Simulation summary

| Compound | Space group | System | Functional | Remark | Result | measured |
|---|---|---|---|---|---|---|
| AgC₅N₆H₃ | P2₁/c | +1.2% uniaxial strain along [001] | PBEsol | doubtful: the cell isn't fully relaxed | lowest zone-center optical phonon frequency (negative if imaginary) 22.18 1/cm; mean clamped-ion dielectric constant 3.954; static refractive index n(0) averaged over directions 1.989 | - |
| ordered Ba₀.₇₅Sr₀.₂₅NiO₂ | Imm2 | +0.5% uniaxial strain along [001] | HSE06 | - | theoretical band-gap energy 2.91 eV | - |
| demicheleite-(Br) (BiSBr) | Pnma | +3.6% biaxial strain in the (010) plane | LDA | - | electron band mass 0.37 m0 | - |
| ScAl₃P₄S₁₂Se₄ | P1 | - | r²SCAN | - | strong-absorption onset (α = 10 μm⁻¹) 3.222 eV; 589 nm reflectivity 20.20 %; n(589 nm) 2.633; extinction coefficient k at 589 nm 0.002; n(193 nm) 2.070; extinction coefficient k at 193 nm 1.430 | - |
| Cd₂OTe | I4̄2d | +1.5% biaxial strain in the (100) plane | EV93 | - | theoretical minimum direct band gap 0.234 eV | - |
| RhAs | Pnma | -0.8% uniaxial strain along [001] | r²SCAN | - | lattice constant a 5.692 angstrom; lattice parameter b 3.624 angstrom; lattice parameter c 6.044 angstrom; volumetric mass density 9.473 g cm⁻³; average nearest-neighbor distance ⟨dNN⟩ 2.427 angstrom; minimum first-shell coordination distance d_min of As 2.427 angstrom | RhAs (Pnma): a = 5.65, b = 3.58, c = 6 Å (on the paper's own axes); unstrained RhAs (cherepanovite, Pnma): density 9.72 g/cm³ (natural mineral with minor Ru, Pt, Ni, calculated from X-ray cell) |
| ReCo2Ge | Fm-3m | - | PBEsol | - | near-Fermi-level density of states (DOS, window half-width ≈ 0.2 eV) 1.758 states/eV per atom; mean Fermi velocity ⟨vF⟩ 1.486 10⁵ m/s; DOS spin polarization near EF -45.74 %; highest spin magnetic moment among all atomic sites 0.992 μ_B | - |
| cubic sodium selenoantimonate | I4̄3m | at 1.5 GPa | PBEsol | - | V/N 23.9 Å³/atom | Na3SbSe4 (I-43m) at ambient pressure: volume 26.38 Å³/atom (diffraction) |
| TiV₃SSe₇ | Pm | on the lattice of TiMo3SSe7 | r2SCAN+D3(BJ) | - | magnetic moment per atom 0.25 μ_B/atom | - |
| HfSnS4 | C2/m | - | LDA | - | near-Fermi-level density of states (DOS, window half-width ≈ 0.2 eV) 0.145 states/eV per atom | - |
| HfPtTe4 | P1 | - | rev-vdW-DF2 | - | V/N 28.2 Å³/atom | - |
| intermetallic TaMnNiRh | I4̄m2 | +0.75% uniaxial strain along [001] | HSE06 | doubtful: it relaxed to a cell whose proportions differ from the given one's by over 8% | theoretical band-gap energy 0.00 eV | - |
| Mg2CdZnTe4 | I-42m | +1% biaxial strain in the (001) plane | M08-SO | - | theoretical minimum direct band gap 3.529 eV | - |
| CsSrH₃ (cesium strontium hydride) | Pm3̄m | - | SevenNet-0 (machine-learned potential) | - | V/N 23.7 Å³/atom | - |
| ordered Sn₀.₃₇₅Ge₀.₆₂₅S | Cm | Cm order with 12% unlike pairs | PBEsol | - | energy relative to the Cm ordering with 25% unlike pairs -0.241 meV atom⁻¹ | - |
| C₃Cl₃N₃ | C2/c | at 8 GPa | HSE06+D3 | - | lattice constant a 12.18 angstrom; lattice parameter b 6.962 angstrom; lattice parameter c 6.496 angstrom; volumetric mass density 2.576 g cm⁻³; average nearest-neighbor distance ⟨dNN⟩ 1.437 angstrom; minimum first-shell coordination distance d_min of N 1.317 angstrom | - |
| V3O | I-42m | - | r2SCAN+D3(BJ)-ATM | - | E_form -0.70 eV atom⁻¹ | - |
| Ru3PtAl4 | Pmmm | - | r2SCAN-L | doubtful: it includes the strain energy of another functional's geometry | E_form -0.82 eV atom⁻¹ | - |
| Be₄CdS₅ (beryllium cadmium sulfide) | P3m1 | - | HSE06 | - | theoretical minimum direct band gap 2.120 eV; directionally averaged hole effective mass (harmonic mean) 0.721 m0 | - |
| BaTlO₃ (barium thallium oxide) | Pm3̄m | - | RPA@r2SCAN | - | E_form -1.44 eV atom⁻¹ | - |
| Ba₃CaRu₂Se₉ (barium calcium ruthenium selenide) | P3̄m1 | - | LDA | - | V/N 25.8 Å³/atom | - |
| intermetallic Pd₅AuBi₄ | Immm | - | r²SCAN | - | V/N 21.3 Å³/atom | - |
| Cr₂PdTe₆ (chromium palladium telluride) | P3̄1m | at 8 GPa | PBEsol | - | lattice constant a 6.448 angstrom; lattice parameter c 5.423 angstrom; volumetric mass density 8.301 g cm⁻³; average nearest-neighbor distance ⟨dNN⟩ 2.601 angstrom; minimum first-shell coordination distance d_min of Te 2.592 angstrom; distance from Te to its farthest first-shell neighbor 2.668 angstrom | - |
| Ag2CdSiTe4 | I-4 | - | PBEsol | - | E_form -0.12 eV atom⁻¹ | - |